DFT results

When a neutral vacancy on the S sublattice (V_S) in trigonal W₂SSe₃ (P3m1) (24-atom cell, from the pure elements) is calculated with PBE+D3(BJ), the defect formation energy is 3.83 eV.

When a sheet of Sn3SSe5 (R3) (1 layer) is calculated with PET-OMat-S+D3(BJ) (machine-learned potential), the energy of formation is -0.31 eV/atom.

When a nanosheet of orthorhombic germanium monoselenide (1 layer) is calculated with HSE06, the ionization energy is 4.78 eV. When GeSe (orthorhombic (GeS-type, Pnma)) is measured, the ionisation energy is 5.47 eV (photoemission).

We ran PBE on the (001) surface of Fe (Fm-3m) (5.1 Å film) (remark: doubtful) and found that its surface energy is 3.48 J/m2. In experiments on Fe (phase not stated), the mean surface energy is 1.95 J/m² (crystal-vapor).